Calculated properties

Pd2Si (P4/nmm, #129) | rSCAN | volume: 14.6 Å3/atom [measured: Pd2Si (P-62m): volume = 13.94 Å³/atom (diffraction)]
NiSi (C2/m, #12) | DFT (PBEsol) | volume: 12.4 Å3/atom [measured: NiSi (Pnma): volume = 12.10 Å³/atom (diffraction)]
EuPtSn2Si (I4mm, #107) | DFT (PBEsol) | bulk modulus B: 85 GPa
TiNiPd2 (P4/mmm) | EAM (force field) | lowest optical phonon frequency at Γ (imaginary shown as negative): 116.4 1/cm
HfMnGa (I4mm, #107) | HSE06 hybrid DFT | second-order elastic constant C44: 100.9 GPa | ν (Hill average): 0.269 | longitudinal sound velocity v_l (polycrystalline): 4.853 km s⁻¹ | polycrystalline transverse sound velocity: 2.728 km s⁻¹ | Debye temperature derived from elastic moduli: 362.7 K
Ga2Al4N3As3 (Cm, #8), -0.8% uniaxial deformation along [100] | DFT (PBEsol) | a: 13.22 Å | b-axis length: 3.543 Å | lattice parameter c: 8.485 Å | ρ_calc: 4.455 g/cm3 | average nearest-neighbor distance ⟨d_NN⟩: 2.089 Å | minimum first-shell distance around N: 1.873 Å
ScSBr (C2/m, #12) | DFT-LDA (remark: without LO-TO splitting) | highest phonon wavenumber at q = 0 (without LO–TO splitting): 353 1/cm
SrAgIn (Imm2), -1.5% biaxial strain in the (001) plane | r2SCAN meta-GGA | distance from silver to the furthest atom in its first coordination sphere: 3.634 Å | ε_⊥ (normal to the (001) plane): 1.533 %
HfGeO4 (C2221) | DFT-LDA (remark: doubtful: it includes the strain energy of another functional's geometry) | formation energy: -2.61 eV/atom
MoCo5 (Cmmm, #65), at the lattice parameters of MoPd5 | MACE-MPA-0 (machine-learned potential) (remark: without LO-TO splitting) | highest phonon wavenumber at q = 0 (without LO–TO splitting): 111 1/cm
Rb6H4IBr (C2/m, #12), at the lattice parameters of Cs6H4IBr | HSE06 hybrid DFT | computed bandgap energy: 3.93 eV
AlB2P3 (P3m1, #156), at a pressure of 12 GPa | PBE0-1/3 (remark: doubtful: the step to a band edge, which was taken from another method's bands, may not hold here) | computed bandgap energy: 1.48 eV
VPtGa (P6_3/mmc, #194) | MS0 (remark: not the ground state; doubtful) | electronic DOS in a window of about ±0.2 eV centered on the Fermi energy: 0.930 states/eV per atom
B2 CoFe (Pm-3m, #221) | TM | net magnetization: 2.28 μB per atom [measured: saturation moment per atom = 2.4 μB (nearly complete atomic order)]
Cu2HgSiS4 (I-42m, #121) | DFT (PBEsol) | Debye temperature derived from elastic moduli: 299.0 K
YTiBr2Cl4 (P1) | DFT-LDA | computed bandgap energy: 0.00 eV
WC2 (R-3m) | r2SCAN meta-GGA | formation energy: 1.21 eV/atom
Cu3Si2 (R-3m, #166) | r2SCAN+SOC | formation energy: 0.12 eV/atom
CsHS (R3m, #160) | SevenNet-0 (machine-learned potential) (remark: doubtful: it relaxed to a cell whose proportions differ from the given one's by over 8%) | volume: 31.0 Å3/atom
Y3InN (Pm-3m), +2.25% biaxial strain in the (001) plane | HSE06 hybrid DFT | lowest optical phonon frequency at Γ (imaginary shown as negative): 104.9 1/cm
Ca4Mg4SnGe3 (I4mm) | optB86b-vdW (remark: doubtful: it includes the strain energy of another functional's geometry) | mixing energy relative to CaMgSn and CaMgGe in the P4/nmm structure: 10.53 meV atom⁻¹
Au2WS4 (I-42m, #121) | HSE06 hybrid DFT | computed E_g (direct): 1.913 eV
Hf3S2SeTe3 (R3), -1% biaxial strain in the (0001) plane | r2SCAN+D3(BJ) | a: 6.548 Å | lattice parameter c: 19.40 Å | ρ_calc: 7.341 g/cm3 | average nearest-neighbor distance ⟨d_NN⟩: 2.658 Å | minimum first-shell distance around Hf: 2.532 Å | distance from hafnium to the furthest atom in its first coordination sphere: 2.883 Å
SrAg2SiS3Se (P1, #1) | DFT (PBEsol) (remark: without LO-TO splitting) | highest phonon wavenumber at q = 0 (without LO–TO splitting): 506 1/cm